Ba5Re3O15(NO3) (P63cm): calculated and measured properties

Volume. Measurements give 15.12 Å³/atom (diffraction). Calculations give 15.71 Å³/atom with r2SCAN meta-GGA.